When Ta$_{3}$O$_{8}$ (Pmma) (under uniaxial strain of -0.75% in the [010] direction) is calculated with HSEsol, the mean atomic volume is 13.1 Å³ per atom. Experimentally, unstrained Ta3O8 (Pmma) has a volume of 13.02 Å³/atom (diffraction).
We ran DFT (PBEsol) on Cd4GeSiO8 (P2/m) and found that its mean atomic volume is 11.2 Å³ per atom.
When ordered LaTiHf$_{0.5}$Zr$_{0.5}$Pt$_{2}$ (C222) is calculated with SevenNet-0 (machine-learned potential) (remark: doubtful: it relaxed to a cell whose proportions differ from the given one's by over 8%), the mean atomic volume is 22.6 Å³ per atom.
We ran r2SCAN meta-GGA on Al$_{4}$RuCr$_{3}$ (P4/mmm) and found that its mean atomic volume is 14.0 Å³ per atom.
We ran optPBE-vdW on Pd$_{5}$Si$_{2}$ (C2/c) and found that its mean atomic volume is 15.2 Å³ per atom.
When GeH$_{3}$F$_{2}$NOS (P$\bar{1}$) (0.5 GPa) is calculated with r2SCAN+D3(BJ), the mean atomic volume is 12.9 Å³ per atom.
When AuCs$_{5}$O$_{2}$S (P4/mmm) is calculated with HSE06 hybrid DFT, the mean atomic volume is 37.1 Å³ per atom.
We ran SevenNet-l3i5 (machine-learned potential) on Bi3RuAl2O9 (P-3m1) and found that its mean atomic volume is 11.4 Å³ per atom.
We ran HSE06 hybrid DFT on RuPtCu2Al2 (Fmm2) and found that its mean atomic volume is 14.0 Å³ per atom.
When A15 V3Au (Pm-3n) (+0.5% uniaxial strain along [001]) is calculated with CHGNet 0.3.0 (machine-learned potential), the mean atomic volume is 14.5 Å³ per atom. Experiment gives unstrained V3Au (Pm-3m) a volume of 15.57 Å³/atom (diffraction).
When YSnGe (P63/mmc) is calculated with PET-OMAD-S (machine-learned potential), the mean atomic volume is 24.0 Å³ per atom.
We ran HISS on Y3Zn4Al2 (C2/m) and found that its mean atomic volume is 20.7 Å³ per atom.
When Hg$_{2}$MgS$_{3}$ (Cm) is calculated with DFT (PBEsol) (remark: doubtful: it relaxed to a cell whose proportions differ from the given one's by over 8%), the mean atomic volume is 24.4 Å³ per atom.
When Mg$_{3}$AuRh$_{4}$ (I4$_{1}$/amd) is calculated with r2SCAN meta-GGA, the mean atomic volume is 14.9 Å³ per atom.
When KTP-type TiRbPO$_{5}$ (2.5 GPa) is calculated with DFT (PBEsol), the mean atomic volume is 13.5 Å³ per atom. Experiment gives TiRbPO5 (Pna21) at ambient pressure a volume of 14.00 Å³/atom (diffraction).
When orthorhombic SiP is calculated with r2SCAN+D3(BJ), the mean atomic volume is 20.5 Å³ per atom. Measurements on SiP (Cmc21) find a volume of 20.64 Å³/atom (293 K, diffraction).
When C6H8FNTe2 (P41) is calculated with HSE06+D3, the mean atomic volume is 12.1 Å³ per atom.
When SiO$_{2}$ (Pnma) is calculated with SevenNet-l3i5 (machine-learned potential), the mean atomic volume is 8.8 Å³ per atom. Measurements on SiO2 (P3221) find a volume of 12.56 Å³/atom (298 K, diffraction).
When AlAgNiTa (F$\bar{4}$3m) is calculated with SevenNet-0 (machine-learned potential), the mean atomic volume is 15.3 Å³ per atom.
We ran EAM (force field) on CuPt (P2$_{1}$3) and found that its mean atomic volume is 13.0 Å³ per atom.
When B1 CaO (under uniaxial strain of -1.2% in the [110] direction) is calculated with PET-OMAD-S (machine-learned potential), the mean atomic volume is 13.4 Å³ per atom. Measurements on unstrained CaO (Fm-3m) find a volume of 13.95 Å³/atom (298 K, diffraction).
We ran rigid-ion Morse (force field) on ZrTiO4 (R-3m) and found that its mean atomic volume is 10.5 Å³ per atom.
We ran DFT (PBEsol) on VLaO$_{3}$ (C2/m) (remark: doubtful: it relaxed to a cell whose proportions differ from the given one's by over 8%) and found that its mean atomic volume is 11.5 Å³ per atom. Experiment gives VLaO3 (Pnma) a volume of 12.08 Å³/atom (diffraction).
We ran r2SCAN meta-GGA on Sn3Pb3S2Te4 (Pm) (-0.5% uniaxial strain along [100]) and found that its mean atomic volume is 31.5 Å³ per atom.